compound  symmetry  system  functional  remark  result  expt.
zinc-blende BP  F-43m  +1.2% biaxial strain in the (110) plane  DFT (PBEsol)  -  energy relative to the unstrained cell 4.359 meV/atom; mean in-plane stress, positive in tension 5.075 GPa  -
Pb2SnTiO6  P4mm  -  DFT (PBEsol)  -  hole mass (harmonic mean over directions) 0.585 m_e; shear modulus (Hill average) 55.55 GPa; Young's modulus (Hill average) 144.7 GPa; elastic constant C11 264.2 GPa; elastic constant C12 83.23 GPa  -
RbLiF2  C2/c, #15  ε = +2% along [100], all other strain components zero  DFT (PBEsol)  doubtful  hole mass (harmonic mean over directions) 5.667 m_e  -
InBN2  P-6m2, #187  -  DFT-LDA  -  volume 11.0 Å³ per atom  -
L21 Co2FeAl  -  -  DFT-LDA  -  net moment 1.24 μB per atom  saturation moment per atom 1.323 μB (L2_1 Heusler, partly disordered, SQUID magnetometry)
15R-ZnS  R3m  -  PET-OMat-S+D3(BJ) (machine-learned potential)  -  volume 19.5 Å³ per atom  volume 19.85 Å³/atom (15-layer polytype, diffraction)
InGa2AlP4  Cm, #8  (010) plane strained biaxially by +2%  PET-MAD-S 1.6 (machine-learned potential)  -  energy relative to the unstrained cell 8.292 meV/atom; mean in-plane stress, positive in tension 3.034 GPa  -
Suzuki-type Li6MgCl8  Fm-3m  -  MACE-MPA-0 (machine-learned potential)  -  shear modulus (Hill average) 18.29 GPa; Young's modulus (Hill average) 46.02 GPa; elastic constant C11 50.09 GPa; elastic constant C12 22.48 GPa; elastic constant C44 22.08 GPa; Poisson's ratio (Hill average) 0.258  -